First-principles data

r2SCAN+rVV10 run on La2V2O9 (C2/m, monoclinic), with the lattice vectors of La2Ta2O9 finished: DOS within ~0.4 eV of EF = 0.106 states/eV per atom
PBEsol run on layered hexagonal AlN (P6_3/mmc, hexagonal), initial structure: P63/mmc finished: relative energy vs. the wurtzite polymorph = 91.58 meV atom⁻¹
PBE run on ordered Cd0.5Zn0.5O (P-4m2, tetragonal) finished: cell volume per atom = 14.6 Å3/atom
rVV10 run on Mn2SbPSe6 (R3, rhombohedral), -1.2% (0001) biaxial strain finished: DOS within ~0.2 eV of EF = 0.381 states/eV per atom, spin polarization P close to the Fermi level = 75.65 %, highest spin moment of any atom = 3.711 Bohr magnetons, E(ε) − E(0) = 1.829 meV atom⁻¹, mean in-plane stress σ∥ (positive = tensile) = -0.963 GPa
PBEsol run on Ba3SnTi2O9 (Cmmm) (remark: doubtful) finished: hole effective mass mh* harmonically averaged over directions = 1.168 m_0
PBEsol run on ordered Zn0.5Hg0.5Br2, isolated sheet, under an in-plane biaxial strain of +2.4% finished: valence band maximum below the vacuum level = 6.89 eV
PBE+D3(BJ) run on InGaSe2, sheet (remark: doubtful) finished: electron affinity = 4.55 eV
r2SCAN run on TiSiO4 (P2, monoclinic) finished: computed smallest direct gap = 4.336 eV
PBE0@PBE run on Ge5SiP6 (Cm, monoclinic) finished: computed VBM–CBM gap = 1.24 eV
PBE0@PBE run on AlSb, +3% (001) biaxial strain finished: computed VBM–CBM gap = 1.96 eV; vs experiment: unstrained AlSb (F-43m): band gap = 1.62 eV (300 K)
AM05 run on ordered In0.5Al0.5Sb (Cm, monoclinic), with the lattice vectors of InGaSb2 finished: computed VBM–CBM gap = 0.00 eV
PBEsol run on Au2Cu (P6_3/mmc, hexagonal) finished: DOS within ~0.2 eV of EF = 0.291 states/eV per atom
PBEsol run on Mg5ZnO6 (Cmmm) finished: distance from zinc to the furthest atom in its first coordination sphere = 2.140 Å
r2SCAN run on cubic K2PtBr6 (Fm-3m, cubic), applied [110]–[001] shear of +1.2% finished: mean nearest-neighbour distance = 2.743 Å, shortest Pt nearest-neighbour distance = 2.484 Å, distance from platinum to the furthest atom in its first coordination sphere = 2.484 Å
PBEsol run on orthorhombic Ba2SiO4 (Pnma), +1.5% biaxial strain in the (010) plane, other dimensions held finished: conduction-band effective mass = 0.43 m_0
PBEsol run on La3FeAl2O9 (P4/mmm) finished: unit-cell parameter a = 3.775 Å, cell length c = 11.39 Å, calculated density = 6.861 g/cm³, mean nearest-neighbour distance = 2.041 Å
r2SCAN run on L12 Pt3Fe (Pm-3m) (remark: not the ground state) finished: cell volume per atom = 14.7 Å3/atom; vs experiment: volume = 14.42 Å³/atom (diffraction)
r2SCAN run on Zn3S2Se (Cm, monoclinic) finished: computed VBM–CBM gap = 2.29 eV
GFN1-xTB (tight binding) run on ScB7N8 (Cm, monoclinic), +2% [010] uniaxial strain finished: computed smallest direct gap = 0.570 eV
PBE run on ordered Zr0.75Hf0.25O2 (P-4m2, tetragonal), +1.5% (110) biaxial strain finished: computed VBM–CBM gap = 4.13 eV
SevenNet-l3i5 (machine-learned potential) run on Nb2VCN2 (I4mm) finished: isotropic shear modulus μ (Hill approximation) = 115.7 GPa, VRH Young's modulus = 302.6 GPa, elastic modulus C11 = 414.7 GPa, elastic modulus C12 = 232.9 GPa, elastic modulus C13 = 129.2 GPa, elastic modulus C33 = 550.2 GPa
r2SCAN run on ordered Mg0.25Cd0.25Zn0.5O (Amm2, orthorhombic) finished: conduction-band effective mass = 0.23 m_0
r2SCAN run on NaLuVO4 (I4mm, tetragonal) finished: DOS within ~0.2 eV of EF = 0.493 states/eV per atom, spin polarization P close to the Fermi level = 99.90 %, highest spin moment of any atom = 0.979 Bohr magnetons
rev-vdW-DF2 run on ordered W0.75Mo0.25Te2 (P-6m2, hexagonal) finished: cell volume per atom = 25.4 Å3/atom
PBE+rVV10L run on CSiO4 (F-43m, cubic) finished: cell volume per atom = 13.5 Å3/atom
PBE run on LaIrGe3 (I4mm, tetragonal) finished: DOS within ~0.2 eV of EF = 0.315 states/eV per atom
PBE run on ordered W0.5Mo0.5N (P6_3/mmc, hexagonal) (remark: without LO-TO splitting) finished: highest optical phonon frequency at Γ = 554 cm-1
WC run on MoZrTaTe6, sheet finished: work function = 4.73 eV
PBE run on Cd2As3I (C2/c), +4.5% biaxial strain in the (001) plane finished: hole effective mass mh* harmonically averaged over directions = 0.424 m_0
PBE+D3(BJ) run on W4Se5Te3 (Cm), +2.4% biaxial strain in the (100) plane finished: unit-cell parameter a = 26.87 Å, length of lattice vector b = 3.442 Å, cell length c = 5.940 Å, calculated density = 9.338 g/cm³, mean nearest-neighbour distance = 2.596 Å, shortest W nearest-neighbour distance = 2.547 Å
PBEsol run on ordered KTa0.5Nb0.5O3 (P4/mmm, tetragonal), pressurized to 4 GPa finished: unit-cell parameter a = 3.962 Å, cell length c = 7.925 Å, calculated density = 5.979 g/cm³, mean nearest-neighbour distance = 2.143 Å, shortest K nearest-neighbour distance = 2.795 Å, distance from potassium to the furthest atom in its first coordination sphere = 2.809 Å
PBE+D3(BJ) run on BiSb3S6 (Cm, monoclinic) finished: hole effective mass mh* harmonically averaged over directions = 0.354 m_0